Calculated properties

PET-OMAD-S (machine-learned potential) predicts that ZnIn3AsTe4 (space group P1) has a bulk modulus of 30 GPa. HISS gives ordered Mo0.5W0.5V2 (space group F-43m, No. 216) a bulk modulus of 269 GPa. PET-OMat-S (machine-learned potential) predicts that CdAs2 (space group I4122) (-4.5% biaxial strain in the (110) plane, other dimensions held) has an elastic strain energy of 34.85 meV atom⁻¹ and an average in-plane normal stress (+ tensile, − compressive) of -5.258 GPa. PET-OMat-S (machine-learned potential) gives CsZn4BiAs2 (space group P4/mmm, No. 123) (-1% [001] uniaxial strain) a V/N of 26.2 A^3/atom. PET-OMat-S (machine-learned potential) gives TiIrAs (space group P-62m) a ΔE_f of -0.64 eV atom⁻¹. DFT (r2SCAN) gives CO2 (carbon dioxide) (space group C2, No. 5) (biaxially strained by -2% in the (001) plane) a longest O bond length in the first coordination shell of 1.408 Å and an out-of-plane strain normal to (001) of 1.345 %. hybrid DFT (HSE06) gives PbRu2O6 (space group P-31m, No. 162) (cell parameters taken from PbMn2O6) a density of states within about 0.2 eV of the Fermi energy of 0.160 states/eV per atom. PET-OMat-S (machine-learned potential) gives hexagonal lithium iodide a V/N of 33.4 A^3/atom. In the lab, LiI (Fm-3m) shows a volume of 27.00 Å³/atom (diffraction). HISS+SOC predicts that ZnAu2Sn (space group Fm-3m, No. 225) (remark: without LO-TO splitting) has a highest-frequency Γ mode without LO–TO splitting of 98 1/cm. DFT-PBEsol gives Ba4SbAs3O14 (space group C2/m, No. 12) (remark: doubtful) an average high-frequency dielectric constant of 4.989 and an orientationally averaged refractive index in the long-wavelength limit of 2.234. PBEsol0 gives In2GaPSb2 (space group P3m1) (remark: doubtful: the k-mesh, or the interpolation on it, may be too coarse) a calculated lowest direct bandgap of 0.440 eV. MS2 predicts that antiperovskite Mn3HgN (remark: not the ground state) has a calculated electronic band gap of 0.00 eV. AM05 gives Hf2C (space group R-3m, No. 166) a density of states within about 0.2 eV of the Fermi energy of 0.532 states/eV per atom and a mean Fermi velocity ⟨v_F⟩ of 4.021 10⁵ m/s. DFT-PBEsol gives Ag2CdGeSeTe3 (space group Cm, No. 8) a ΔE_f of -0.14 eV atom⁻¹. DFT (r2SCAN) predicts that Ga3P2As (space group I-4m2) (-3% biaxial strain in the (001) plane) has an out-of-plane strain normal to (001) of 2.545 %. vdW-DF2 gives MnPtO3 (space group R-3, No. 148) (remark: doubtful) a hole effective mass (harmonic mean over directions) of 2.317 m0. DFT (r2SCAN) predicts that TaMo2Mn (space group Immm, No. 71) has a lowest optical-branch frequency at the BZ center (negative for an imaginary mode) of 149.7 1/cm. DFT (r2SCAN) gives Al5As4Sb (space group I-4m2) a V/N of 24.1 A^3/atom. AM05 gives Heusler-type trimanganese silicide (-1.2% [001] uniaxial strain) a magnetic moment of 0.29 μB per atom. GFN1-xTB (tight binding) predicts that B3AlP3As (space group Pmm2, No. 25) has a bulk modulus of 127 GPa. MS-B86bl predicts that BaCaPbBi (space group Pmmm) has a ΔE_f of -0.64 eV atom⁻¹. DFT (r2SCAN) predicts that RuCuAl (space group P-3m1, No. 164) has a density of states within about 0.2 eV of the Fermi energy of 0.564 states/eV per atom, an orientationally averaged unscreened plasma frequency of 4.699 eV, a free-carrier plasma energy in the ab plane of 4.604 eV, a Drude plasma energy ħω_p along the c axis of 4.882 eV, a direction-averaged resistivity scaling figure of merit (ρ_0λ) of 10.34 10⁻¹⁶ Ω m² and a ρλ figure of merit for basal-plane transport of 10.94 10⁻¹⁶ Ω m². r²SCAN+rVV10 gives TlCdFBr2 (space group P21/m, No. 11) (remark: without LO-TO splitting) a highest-frequency Γ mode without LO–TO splitting of 334 1/cm. DFT-PBEsol predicts that RuCuGa (space group P4/nmm) has a bulk modulus of 185 GPa. hybrid DFT (HSE06) predicts that Rb2VBr4I2 (space group C2/m, No. 12) (remark: doubtful: the cell isn't fully relaxed) has a V/N of 36.1 A^3/atom. DFT-PBEsol predicts that SrNiSi (space group P4/nmm, No. 129) has a V/N of 22.5 A^3/atom. DFT-PBEsol predicts that Hg4SSeTe2 (space group R3m) has a V/N of 30.7 A^3/atom. PET-OMat-S (machine-learned potential) predicts that KAuS3 (space group C2/c) has a ΔE_f of -0.46 eV atom⁻¹. vdW-DF2 predicts that Ag2CuSbSe4 (space group I-42m) has a V/N of 29.4 A^3/atom. DFT-PBEsol gives NbTiSiGe3 (space group C2, No. 5) an electrical resistivity at 300 K of 16.4 μΩ-cm. DFT (r2SCAN) gives MgAg4Zn2Ga (space group P4/mmm, No. 123) a density of 8.356 g/cm3, a mean distance to the closest neighbouring atom of 2.763 Å, a unit-cell edge length a of 4.336 Å, a c of 6.936 Å and an average Ag-site bond length (12 nearest neighbors) of 2.873 Å. DFT-PBEsol predicts that TiAuIn2 (space group P4/mmm, No. 123) has a ΔE_f of -0.27 eV atom⁻¹.